Q: What does GGA-PBE give for rhombohedral Zn3CdMgO5 [#160] ((10-10) biaxial strain, ε = -1.5%)?
A: The volume is 13 Å³ per atom.

Q: What does PBE+D3(BJ) give for tetragonal InLi2Sb [#123] ((001) biaxial strain, ε = +2.4%) (remark: doubtful: the k-mesh, or the interpolation on it, may be too coarse)?
A: The volume is 20 Å³ per atom.

Q: What does GGA-PBEsol give for monoclinic ordered RuGe0.5Si0.5 [#4] (3 GPa)?
A: The volume is 13 Å³ per atom.

Task: estimate the r²SCAN result for hexagonal Al2CuNi3 [#187].
Answer: density of states within about 0.2 eV of the Fermi level 0.459 states/eV per atom

Task: estimate the PET-OMat-S (machine-learned potential) result for hexagonal close-packed lutetium (remark: without LO-TO splitting).
Answer: highest zone-center phonon frequency 114 cm⁻¹

Measurements on SnFeRu2 (Fm-3m) find an ordered moment of 3.16 μB (for Fe, 15 K, neutron powder diffraction).
Task: estimate the GGA-PBEsol result for Heusler SnFeRu2.
Answer: elastic constant C12 176.4 GPa, elastic constant C44 117.6 GPa, largest spin moment on one atom 3.106 μB, Poisson's ratio (Hill average) 0.312, longitudinal speed of sound in a polycrystal 5.727 km/s and transverse speed of sound in a polycrystal 2.994 km/s

Q: What does GGA-PBE give for Hf2RuNi [P4/mmm]?
A: The density of states within about 0.2 eV of the Fermi level is 0.695 states/eV per atom.

Task: estimate the rev-vdW-DF2 result for orthorhombic MoWV2Te8 [#25] ((010) biaxial strain, ε = -1.5%) (remark: doubtful).
Answer: density of states within about 0.4 eV of the Fermi level 0.560 states/eV per atom and energy relative to the unstrained cell 4.928 meV/atom